Calculations on monoclinic Ge5SSeTe3 (Cm) (under uniaxial strain of +1% in the [010] direction) with PET-OMat-S (machine-learned potential) yield an average volume per atom of 26 Å³/atom.
Calculations on monoclinic NaLiY2Se4 (Cm) with SevenNet-l3i5 (machine-learned potential) yield an average volume per atom of 25 Å³/atom.
Calculations on GeCO4 (Cc) with MACE-MPA-0 (machine-learned potential) yield an average volume per atom of 13 Å³/atom.
With MACE-MPA-0 (machine-learned potential), we obtain for LiTaF6 (R-3) an average volume per atom of 16 Å³/atom.
With rev-vdW-DF2, we obtain for PbWS2Se2 (P2/m) (-1.6% uniaxial strain along [001]) an average volume per atom of 23 Å³/atom.
Calculations on orthorhombic Bi3InO4Se2 (Amm2) with DFT-PBEsol yield an average volume per atom of 18 Å³/atom.
With DFT (LDA), we obtain for cubic K2TaNbO6 (Fm-3m) an average volume per atom of 12 Å³/atom.
With DFT-PBEsol, we obtain for orthorhombic TiRuSi (Pnma) an average volume per atom of 14 Å³/atom. In the lab, TiRuSi (Ima2) shows a volume of 14.16 Å³/atom (diffraction).
With MACE-MPA-0 (machine-learned potential), we obtain for W2CrO9 (Cmmm) an average volume per atom of 15 Å³/atom.
With DFT (LDA), we obtain for Cu2ZnSnSe4 (I-42m) (+0.8% biaxial strain in the (001) plane) an average volume per atom of 22 Å³/atom. In the lab, unstrained Cu2ZnSnSe4 (I-42m) shows a volume of 22.93 Å³/atom (diffraction).
With DFT-PBE, we obtain for cubic NiCu2 (Fm-3m) an average volume per atom of 14 Å³/atom.
Calculations on trigonal GaAlCO (P3m1) (20 GPa) with DFT-PBEsol yield an average volume per atom of 11 Å³/atom.